Computed values

Calculations on Li3Ni4O7 in R3 with r2SCAN+U+rVV10 yield a calculated least direct gap of 0.46 eV.
Calculations on FeNa₂OS in #123 with DFT-r2SCAN yield a calculated least direct gap of 1.31 eV.
With DFT-HSE06, we obtain for rhombohedral lanthanum aluminate in #167 a calculated least direct gap of 5.37 eV. As measured, it has a band gap of 5.6 eV (single crystal, optical measurement).
With HSE06+D3, we obtain for Pd₃Cu₃Tl₂O₈ in #15 a calculated least direct gap of 1.84 eV and a density of 8.44 g/cm³.
With r2SCANh, we obtain for BeCaNF in #24 a calculated least direct gap of 4.31 eV, a density of 2.93 g/cm³ and an energy above competing phases of 419 meV/atom.
Calculations on tellurium dioxide in #147 with DFT-HSE06 yield a calculated least direct gap of 1.61 eV. When TeO2 (alpha-TeO2 (paratellurite), P41212) is measured, the smallest direct gap is 3.79 eV (powder, diffuse reflectance spectroscopy).
Calculations on InBaCsTe₃ in #63 with DFT-PBE yield a calculated least direct gap of 0.77 eV.
Calculations on spinel MgLu₂S₄ with DFT-r2SCAN yield a calculated least direct gap of 2.33 eV.
With DFT-HSE06, we obtain for ScAgSe₂ in #56 a calculated least direct gap of 1.72 eV.
With DFT-HSE06, we obtain for ScLiS₂ in #6 a calculated least direct gap of 2.08 eV.
With DFT-HSE06, we obtain for Cd₅Cs₂S₆ in #6 a calculated least direct gap of 1.84 eV.
With DFT-HSE06, we obtain for HfMg₂Se₄ in #227 a calculated least direct gap of 3.12 eV.
Calculations on CaPoO₃ in #173 with DFT-HSE06 yield a calculated least direct gap of 5.47 eV.
Calculations on barium titanate in #20 with DFT-HSE06 yield a calculated least direct gap of 3.58 eV. When BaTiO3 (tetragonal, P4mm) is measured, the smallest direct gap is 3.13 eV (single crystal, 298 K, from k^2 extrapolation, optical absorption edge).
Calculations on Co₄K₆O₁₁ in #12 with DFT-HSE06 yield a calculated least direct gap of 3.02 eV and a density of 2.84 g/cm³.
With DFT-HSE06, we obtain for Al₂SrSiN₄ in #7 a calculated least direct gap of 3.46 eV.
With DFT-HSE06, we obtain for SnBa₂ in #62 a calculated least direct gap of 0.37 eV.
With DFT-PBEsol, we obtain for TaLa₂SbO₈ in #5 a calculated least direct gap of 2.69 eV.
With r2SCAN+rVV10, we obtain for UAg₂Cl₆ in #147 a calculated least direct gap of 0.94 eV.
With HSEsol, we obtain for RbAuS in Cmcm a calculated least direct gap of 3.00 eV, a density of 5.89 g/cm³ and an energy above competing phases of -31 meV/atom.
Calculations on TiMn₂O₆ in #1 with r2SCAN+rVV10 yield a calculated least direct gap of 1.40 eV.
Calculations on HgLiKCl₄ in #40 with DFT-HSE06 yield a calculated least direct gap of 4.28 eV.
With r2SCANh, we obtain for TiCaN₂ in #59 a calculated least direct gap of 1.79 eV, a density of 3.62 g/cm³ and an energy above competing phases of -99 meV/atom.
With DFT-HSE06, we obtain for barium aluminum tantalate in #225 a calculated least direct gap of 5.18 eV.